{"compound": "monoclinic WO3", "space_group": "P21/c", "system": "+3.6% shear strain between [100] and [010]", "method": "DFT (PBE)", "mean distance to the nearest neighbour [Å]": 1.812, "shortest distance from W to its first shell of neighbours [Å]": 1.787, "longest distance from W to its first shell of neighbours [Å]": 2.153}
{"compound": "Pb2HfTiO6", "space_group": "Pmm2, #25", "method": "DFT (PBE)", "remark": "doubtful", "hole mass (harmonic mean over directions) [m_e]": 0.565}
{"compound": "RbZn2AsS", "space_group": "I-4m2, #119", "method": "DFT (PBE)", "lowest optical phonon at the zone centre (negative if imaginary) [cm⁻¹]": 34.76}
{"compound": "CdSnO3", "space_group": "R32", "method": "DFT (PBEsol)", "mean electron effective mass [m_e]": 0.15}
{"compound": "orthorhombic OsB2", "space_group": "Pmmn", "experiment": "band gap 0 eV (a metal, no gap)", "method": "DFT-LDA", "calculated band gap [eV]": 0.00}
{"compound": "CdSiN2", "space_group": "P3m1", "method": "DFT (PBE)", "volume [Å³/atom]": 12.5}
{"compound": "KI", "system": "2D form", "method": "SCAN", "electron affinity [eV]": 1.24}
{"compound": "PbGe2", "space_group": "P-3m1, #164", "method": "DFT (PBEsol)", "formation energy [eV/atom]": 0.22}
{"compound": "Ga6Te3Se2S", "system": "2D form, ε_biax = +1% in plane", "method": "DFT (PBE)", "energy relative to the unstrained cell [meV/atom]": 1.151, "mean in-plane stress, positive in tension [N/m]": 0.575}
{"compound": "rhombohedral LaGaO3", "system": "(0001) in-plane biaxial strain of -1.5%", "method": "DFT (PBEsol)", "lowest optical phonon at the zone centre (negative if imaginary) [cm⁻¹]": -65.41}
{"compound": "Cd4ZnS3Se2", "space_group": "R3m, #160", "system": "(0001) in-plane biaxial strain of +2.4%", "method": "r2SCAN meta-GGA", "lattice constant a [Å]": 4.250, "lattice constant c [Å]": 50.42, "density [g/cm³]": 4.858, "mean distance to the nearest neighbour [Å]": 2.542, "shortest distance from Se to its first shell of neighbours [Å]": 2.446, "longest distance from Se to its first shell of neighbours [Å]": 2.648}
{"compound": "NiAuPb4", "space_group": "I422, #97", "method": "DFT (PBEsol)", "volume [Å³/atom]": 23.4}
{"compound": "Co2PtPd", "space_group": "Pmmm, #47", "system": "(001) in-plane biaxial strain of +1.5%", "method": "DFT-LDA", "net magnetic moment [μB/atom]": 1.08}
{"compound": "klockmannite CuSe", "space_group": "P63/mmc", "system": "-1.6% biaxial strain in the (0001) plane", "experiment": "unstrained CuSe (P63/mmc): volume 19.31 Å³/atom (diffraction)", "method": "DFT (PBEsol)", "volume [Å³/atom]": 19.0}
{"compound": "B2 MgAg", "space_group": "Pm-3m", "method": "optB88-vdW", "density of states within about 0.2 eV of the Fermi level [states/eV per atom]": 0.283, "mean Fermi velocity [10⁵ m/s]": 12.73}
{"compound": "Ti4CrC5", "space_group": "R-3m", "system": "-1% biaxial strain in the (0001) plane", "method": "DFT (PBE)", "net magnetic moment [μB/atom]": 0.02}
{"compound": "CsLuFeO3", "space_group": "Imm2, #44", "method": "DFT-LDA", "density [g/cm³]": 8.008, "mean distance to the nearest neighbour [Å]": 2.053, "lattice constant a [Å]": 3.556, "lattice constant b [Å]": 4.049, "lattice constant c [Å]": 11.86, "mean distance from the Fe site to its 4 nearest neighbours [Å]": 1.990}
{"compound": "MoVTe2Se2", "space_group": "P3m1", "system": "+1.5% biaxial strain in the (0001) plane", "method": "r2SCAN+rVV10", "density of states within about 0.2 eV of the Fermi level [states/eV per atom]": 0.146, "spin polarisation near the Fermi level [%]": 54.87, "largest spin moment on one atom [μB]": 1.210}
{"compound": "h-BN", "system": "+2.4% uniaxial deformation along [11-20]", "experiment": "unstrained BN (P63/mmc): volume 9.04 Å³/atom (diffraction)", "method": "rev-vdW-DF2", "volume [Å³/atom]": 9.1}
{"compound": "CrBr3", "system": "2D form", "method": "optB86b-vdW", "largest spin moment on one atom [μB]": 2.960}
{"compound": "Si2CO6", "space_group": "C2, #5", "method": "r2SCAN meta-GGA", "hole mass (harmonic mean over directions) [m_e]": 2.774}
{"compound": "Ir3Co3Al2", "space_group": "P-6m2, #187", "method": "DFT-LDA", "density of states within about 0.2 eV of the Fermi level [states/eV per atom]": 1.402, "spin polarisation near the Fermi level [%]": -26.47, "largest spin moment on one atom [μB]": 0.498}
{"compound": "AuIn", "space_group": "Pm-3m, #221", "experiment": "AuIn (phase not stated): formation enthalpy -10.8 kcal/mol (298.15 K)", "method": "rSCAN", "remark": "doubtful: it includes the strain energy of another functional's geometry", "formation energy [eV/atom]": -0.10}
{"compound": "LaCoAgSi2", "space_group": "I-4m2", "method": "DFT (PBEsol)", "density [g/cm³]": 6.918, "mean distance to the nearest neighbour [Å]": 2.590, "lattice constant a [Å]": 4.152, "lattice constant c [Å]": 10.08, "mean distance from the Ag site to its 4 nearest neighbours [Å]": 2.450}
{"compound": "ordered In0.8Ga0.2P", "space_group": "Cm, #8", "system": "(010) in-plane biaxial strain of +1.5%", "method": "DFT-LDA", "longest distance from In to its first shell of neighbours [Å]": 2.559, "strain normal to the (010) plane [%]": -0.978}
{"compound": "full-Heusler MnNi2Sn", "experiment": "volume 13.91 Å³/atom (diffraction)", "method": "MACE-MPA-0 (machine-learned potential)", "volume [Å³/atom]": 14.0}
{"compound": "C40 TaSi2", "space_group": "P6422, #181", "system": "-3% uniaxial deformation along [1-100]", "experiment": "unstrained TaSi2 (P6422): volume 14.47 Å³/atom (diffraction)", "method": "r2SCAN meta-GGA", "volume [Å³/atom]": 14.1}
{"compound": "Sc4GaN5", "space_group": "R-3m", "method": "MACE-MPA-0+D3(BJ) (machine-learned potential)", "lowest optical phonon at the zone centre (negative if imaginary) [cm⁻¹]": 101.6}
{"compound": "GaN", "space_group": "P63/mmc", "experiment": "GaN (P63mc): volume 11.52 Å³/atom (diffraction)", "method": "DFT-LDA", "volume [Å³/atom]": 15.3}
{"compound": "Ga2SeTe2", "system": "sheet", "method": "DFT (PBE)", "work function [eV]": 5.00}
{"compound": "ReGe2", "space_group": "C2/m, #12", "method": "DFT (PBEsol)", "shear modulus (Hill average) [GPa]": 104.3, "Young's modulus (Hill average) [GPa]": 260.9, "Poisson's ratio (Hill average)": 0.251, "longitudinal speed of sound in a polycrystal [km/s]": 5.203, "transverse speed of sound in a polycrystal [km/s]": 3.001, "elastic Debye temperature [K]": 395.0}
{"compound": "FeZn13", "space_group": "C2/m", "system": "+1.5% biaxial strain in the (001) plane, other dimensions held", "method": "r2SCAN+rVV10", "density of states within about 0.4 eV of the Fermi level [states/eV per atom]": 0.290}